formula & space group & system & experiment & theory & remark & result \\
\hline
ZrSn2S2Se4 & P3m1 & - & - & LDA & - & calculated min. direct gap 0.693 eV \\
Be$_{4}$Pb$_{2}$S$_{3}$Se$_{3}$ & P3m1, No. 156 & same cell size and shape as Hg$_{2}$Be$_{4}$S$_{3}$Se$_{3}$ & - & HSE06 & - & calculated bandgap energy 0.53 eV \\
iron palladium & I4$_{1}$/amd, No. 141 & - & Fe0.5Pd0.5 (alloy, Fm-3m): saturation moment per atom 1.586 μB & HSE06 & - & total magnetic moment per atom 1.85 μB/atom \\
Ba2AuAs & Fm-3m & - & - & HSE06 & - & mean atomic volume 31.9 Å³ per atom \\
RuSr$_{2}$H$_{6}$ & Fm$\bar{3}$m, No. 225 & (001) biaxial strain, ε$_{∥}$ = +3%, ε$_{⊥}$ = 0 & - & mBEEF & - & strain energy per atom 7.754 meV/atom; average in-plane stress (tensile positive) 3.442 GPa \\
PdY$_{3}$Ba & Pm$\bar{3}$m, No. 221 & - & - & PET-OMat-S (machine-learned potential) & - & lowest zone-center optical phonon frequency (negative if imaginary) 36.11 cm⁻¹ \\
SnInPd & F$\bar{4}$3m, No. 216 & - & - & HSE03 & - & compression modulus 82 GPa \\
CuRu$_{2}$W & Fm$\bar{3}$m, No. 225 & - & - & LDA & - & DOS near E$_{F}$ (about ±0.2 eV) 1.042 states/eV per atom; ⟨v$_{F}$⟩ 3.255 10⁵ m/s \\
Al$_{3}$Co & P4/mmm, No. 123 & - & - & BEEF-vdW & - & lowest zone-center optical phonon frequency (negative if imaginary) 103.6 cm⁻¹ \\
Mn$_{2}$ScSi$_{2}$ & I4/mmm, No. 139 & same cell size and shape as DyMn$_{2}$Si$_{2}$ & - & PBEsol & - & average distance from each atom to its closest neighbor 2.471 Å; average of the 16 shortest interatomic distances from the Sc site 3.079 Å \\
Pt$_{7}$Zr & Fm$\bar{3}$m, No. 225 & - & - & PBEsol & - & electron-phonon resistivity at 300 K 15.1 μΩ·cm \\
L12 SnPd$_{3}$ & Pm$\bar{3}$m, No. 221 & - & - & PBEsol & - & longitudinal wave speed c$_{L}$ in a polycrystal 4.815 km/s; transverse acoustic velocity v$_{T}$ in polycrystalline form 2.405 km/s; Debye temperature (elastic) 320.8 K \\
AgCuLa$_{4}$Mg$_{6}$ & Fmm2, No. 42 & - & - & BEEF-vdW & - & formation enthalpy -0.12 eV/atom \\
zinc-blende GaN & F-43m & - & GaN (P63mc): volume 11.52 Å³/atom (diffraction) & SevenNet-0+D3(BJ) (machine-learned potential) & - & mean atomic volume 11.5 Å³ per atom \\
Al$_{2}$CdZn$_{3}$P$_{2}$N$_{8}$ & P1, No. 1 & - & - & PBEsol & without LO-TO splitting & highest Γ-point phonon frequency 945 cm⁻¹ \\
Cu$_{2}$ScYGe$_{2}$ & P3m1, No. 156 & same cell size and shape as YScAu$_{2}$Ge$_{2}$ & - & LDA & - & DOS near E$_{F}$ (about ±0.2 eV) 0.196 states/eV per atom \\
BAl$_{3}$P$_{3}$As & Pm, No. 6 & - & - & PBEsol & doubtful & CBM effective mass 0.31 m_e \\
GaZn$_{2}$Rh & P4/mmm, No. 123 & - & - & r2SCAN & - & DOS near E$_{F}$ (about ±0.2 eV) 0.365 states/eV per atom; ⟨v$_{F}$⟩ 8.298 10⁵ m/s; free-carrier plasma energy averaged over all directions 7.311 eV; intraband plasma energy for polarisation parallel to the basal plane 7.414 eV; free-carrier plasma energy in the c direction 7.100 eV; directionally averaged resistivity–mean free path product 8.098 10⁻¹⁶ Ω m² \\
HfY$_{2}$N$_{3}$ & P$\bar{3}$m1, No. 164 & - & - & r2SCAN+SOC & - & mean atomic volume 13.4 Å³ per atom \\
GaCu$_{3}$Ba$_{2}$ & Pmm2, No. 25 & - & - & PBEsol & - & formation enthalpy -0.07 eV/atom \\
HgMg$_{3}$S$_{4}$ & P$\bar{4}$3m, No. 215 & -0.75% [001] uniaxial strain & - & r2SCAN & - & strain energy per atom 0.129 meV/atom; uniaxial stress (+ tensile, − compressive) -0.223 GPa \\
Al$_{3}$Ba$_{2}$Ge & P$\bar{6}$m2, No. 187 & - & - & PBEsol & - & (ρλ)_ab 16.06 10⁻¹⁶ Ω m²; ρ × λ parallel to the c axis 119.9 10⁻¹⁶ Ω m²; ν$_{VRH}$ 0.233; longitudinal wave speed c$_{L}$ in a polycrystal 4.383 km/s; transverse acoustic velocity v$_{T}$ in polycrystalline form 2.585 km/s; Debye temperature (elastic) 277.7 K \\
AgNCO & P2$_{1}$/m, No. 11 & -4.5% [100] uniaxial strain & - & r2SCAN+D3(BJ)-ATM & - & strain energy per atom 2.750 meV/atom; uniaxial stress (+ tensile, − compressive) -1.500 GPa \\
AlCa$_{2}$F$_{8}$ & C2/m, No. 12 & +3% [100]/[010] shear strain & - & HSE06 & without LO-TO splitting & highest Γ-point phonon frequency 586 cm⁻¹ \\
Sr2N2Cl & C2/c & - & - & r2SCAN & - & lowest zone-center optical phonon frequency (negative if imaginary) 77.04 cm⁻¹ \\
GaTlLi$_{2}$Te$_{4}$ & I$\bar{4}$, No. 82 & - & - & r2SCAN & doubtful & CBM effective mass 0.49 m_e \\
Sr6SSe3Te2 & C2/m & - & - & r2SCAN & - & directional harmonic mean hole mass ⟨1/m$_{h}$*⟩⁻¹ 0.469 m_e; frequency of the highest optical mode at Γ in the computed cell 185.7 cm⁻¹ \\
RbKO$_{2}$ & Imm2, No. 44 & - & - & MACE-MPA-0 (machine-learned potential) & - & formation enthalpy -1.15 eV/atom \\
RaPbSe2 & R-3m & - & - & PET-MAD-S 1.6 (machine-learned potential) & - & mean atomic volume 34.8 Å³ per atom \\
CuPt & P4/mmm, No. 123 & - & - & PBEsol & - & mean atomic volume 13.3 Å³ per atom \\
K3Nb2BiO9 & P-3m1 & - & - & optB88-vdW & - & mean atomic volume 13.7 Å³ per atom \\
PtRu & P4/mmm, No. 123 & - & - & r2SCAN+SOC & - & DOS near E$_{F}$ (about ±0.2 eV) 1.348 states/eV per atom \\